Computed values

With DFT (PBEsol), we obtain for the (100) surface of Ba3Sr (C2/m) (12.2 Å film) a surface formation energy of 0.36 J m⁻².
Calculations on the (110) face of AlNi$_{2}$Nb (No. 123) (17.6 Å thick film) with optB88-vdW (remark: doubtful: it includes the strain energy of another functional's geometry) yield a surface formation energy of 2.13 J m⁻².
Calculations on In$_{7}$Te$_{10}$ (No. 155) with DD-PBE0 yield a calculated max. energy gap near E$_{F}$ of 1.604 eV and a calculated energy of the lowest unoccupied state relative to the highest occupied state of 1.604 eV.
With MACE-MPA-0 (machine-learned potential), we obtain for a Fe-on-Mn substitution (FeMn) in AlMn$_{4}$W (No. 216) (1 in every 16 substituted) a substitution energy of 0.21 eV.
With GW (G₀W₀@r2SCAN), we obtain for a Seᵢ× center in cubic MnSe₄Y₂ (#227) (28-atom cell) a calculated max. energy gap near E$_{F}$ of 1.605 eV and a calculated energy of the lowest unoccupied state relative to the highest occupied state of 1.605 eV.
With r2SCAN meta-GGA, we obtain for a neutral missing Cu atom (VCu) in CuCsC$_{2}$ (No. 131) (32 atoms/cell) (remark: doubtful: differences from other cells or methods may come from unequal k-meshes, smearings or other settings) a maximum local spin moment of 0.147 μ_B.
Calculations on a neutral missing In atom (VIn) (site 2 of 5) in ordered InP$_{0.5}$As$_{0.5}$ (No. 25) (32 atoms/cell) with DFT (PBEsol) (remark: doubtful: the moment doesn't fit the electron count, so bands are partly filled on this k-mesh) yield a net magnetic moment of the simulation cell (spin only) of 1.219 μ_B and a maximum local spin moment of 0.110 μ_B.
With r2SCAN meta-GGA, we obtain for a Hf-on-Sc substitution (HfSc) (site 2 of 2) in ZrPbSc$_{2}$O$_{6}$ (No. 146) (1 in every 8 substituted) a lattice parameter a of 5.593 Å, a cell length c of 14.57 Å, an average of the 6 shortest interatomic distances from the doping site of 2.103 Å and an atomic volume change ΔΩ/Ω$_{0}$ of 0.671 %.
With PET-MAD-S 1.6 (machine-learned potential), we obtain for a neutral missing C atom (VC) (site 3 of 3) in Zr$_{6}$C$_{5}$ (No. 12) (in the carbon-rich limit, using a cell of 33 atoms) a formation enthalpy of 2.47 eV.
Calculations on Ni$_{5}$Pt$_{6}$P (No. 71) with MACE-MPA-0 (machine-learned potential) yield a formation energy of -0.11 eV per atom.
With HSE06 hybrid DFT, we obtain for the (101) surface of Ta3WMo2 (P4/mmm) (12.1 Å film) (remark: doubtful: it includes the strain energy of another functional's geometry) a surface formation energy of 3.43 J m⁻².
With optPBE-vdW, we obtain for the (100) surface of Gd2CuO4 (I4/mmm) (7.7 Å film) a N(E) within ~0.2 eV of E$_{F}$ of 0.384 states/eV per atom, a spin polarisation of the electronic states near the Fermi level of 12.13 % and a maximum local spin moment of 6.757 μ_B.
With PBEsol+DMFT, we obtain for Mo$_{2}$CrC$_{2}$ (No. 12) a maximum PM-phase persistent d-shell moment of 1.133 μ_B, a highest instantaneous on-site magnetic moment of the d electrons of 2.175 μ_B and a mass enhancement factor of 1.951.
With WC, we obtain for MgPd4Zn3 (P4/mmm) a N(E) within ~0.4 eV of E$_{F}$ of 0.261 states/eV per atom.
Calculations on Fe$_{4}$YAs$_{2}$ (No. 136) with DFT-LDA yield a N(E) within ~0.4 eV of E$_{F}$ of 1.197 states/eV per atom, a spin polarisation of the electronic states near the Fermi level of -23.27 % and a maximum local spin moment of 1.767 μ_B.
Calculations on a Hf-on-Zr substitution (HfZr) in Al$_{5}$Ni$_{2}$Zr (No. 12) (1 in every 4 substituted) with HSE12 (remark: doubtful) yield a N(E) within ~0.4 eV of E$_{F}$ of 0.176 states/eV per atom.
Calculations on neutral B at an interstitial site ($\mathrm{B_{i}}$) in Zn$_{7}$PdCa$_{2}$ (No. 115) (30 atoms per supercell, pure elements as reference) with optB86b-vdW (remark: doubtful: it includes the strain energy of another functional's geometry) yield a formation enthalpy of 1.47 eV.
As measured, undoped ZnTiO3 (R-3) has a band gap of 3.1 eV. Calculations on P substituting for O in LiNbO3-type ZnTiO3 (R3c) (1 in 24) with HSE06 hybrid DFT yield a calculated max. energy gap near E$_{F}$ of 1.778 eV, a calculated energy of the lowest unoccupied state relative to the highest occupied state of 1.778 eV, a net magnetic moment of the simulation cell (spin only) of 1 μ_B and a maximum local spin moment of 0.396 μ_B.
Calculations on a two-dimensional structure of ordered GaTe$_{0.5}$S$_{0.5}$ (No. 186) (4 ML) with r2SCAN+D3(BJ) (remark: doubtful) yield an EA of 3.71 eV.
Calculations on the (010) face of ordered Mg$_{0.5}$Hg$_{0.5}$S (No. 8) (10.3 Å thick film) with sX-LDA yield an ionization potential (IP) of 6.67 eV.
In the lab, UAsS (P4/nmm) shows a volume of 20.41 Å³/atom (diffraction). Calculations on UAsS (P4/nmm) with SevenNet-l3i5 (machine-learned potential) yield an average volume per atom of 20.1 Å^3/atom.
With DFT (PBEsol), we obtain for Cd substituting for In (8-fold site) in Ca3Zn8In3 (C2/m) (1 in 6) a N(E) within ~0.4 eV of E$_{F}$ of 0.388 states/eV per atom.
With HSE06 hybrid DFT, we obtain for the (110) face of Al$_{4}$Pd$_{5}$Mg (No. 123) (8.6 Å thick film) a N(E) within ~0.2 eV of E$_{F}$ of 0.329 states/eV per atom.
Calculations on ordered NaLiMg$_{0.5}$Zn$_{0.5}$Te$_{2}$ (No. 8) with HSE06 hybrid DFT yield an average volume per atom of 27.3 Å^3/atom.
With r2SCAN meta-GGA, we obtain for a Zr-on-La substitution (ZrLa) (15-fold site) in AlLa$_{3}$O (No. 63) (1 in every 18 substituted) a lattice parameter a of 3.855 Å, a b-axis lattice constant of 12.87 Å, a cell length c of 10.16 Å, an average of the 2 shortest interatomic distances from the doping site of 2.210 Å and an atomic volume change ΔΩ/Ω$_{0}$ of -2.532 %.
With r2SCAN meta-GGA, we obtain for a slab model of the (010) surface of SnTa$_{5}$ (t$_{film}$ ≈ 14 Å, surface ∥ parent {110}_cubic, outermost Ta → Nb) a N(E) within ~0.2 eV of E$_{F}$ of 0.950 states/eV per atom.
Calculations on a Ta-on-Ni substitution (TaNi) in ilmenite-type TiNiO$_{3}$ (1 in every 8 substituted) with r2SCAN meta-GGA (remark: not the ground state) yield a lattice parameter a of 5.047 Å, a cell length c of 13.88 Å, an average of the 6 shortest interatomic distances from the doping site of 2.003 Å and an atomic volume change ΔΩ/Ω$_{0}$ of 1.997 %.
With mTASK, we obtain for the (100) face of AlNaSe$_{2}$ (No. 140) (15.1 Å thick film) a calculated smallest direct gap of 5.368 eV.
Calculations on ordered Ga$_{0.5}$Al$_{0.5}$Sb$_{0.5}$As$_{0.5}$ (No. 8) with HSE06 hybrid DFT yield a calculated band-gap energy of 1.08 eV.
With optB88-vdW, we obtain for a neutral missing Ir atom (VIr) in AuIrLa$_{3}$ (No. 63) (30 atoms per supercell, pure elements as reference) (remark: doubtful: it includes the strain energy of another functional's geometry) a formation enthalpy of 2.44 eV.
Calculations on a sheet of AgS2 (Fmmm) (2 layers) with HSE06+D3(BJ) yield a calculated band-gap energy of 0.26 eV.
With BEEF-vdW, we obtain for a Co-on-Ge substitution (CoGe) in D019 Fe$_{3}$Ge (1 in every 6 substituted) a N(E) within ~0.4 eV of E$_{F}$ of 0.994 states/eV per atom, a spin polarisation of the electronic states near the Fermi level of -15.32 %, a net magnetic moment of the simulation cell (spin only) of 38.76 μ_B and a maximum local spin moment of 2.125 μ_B.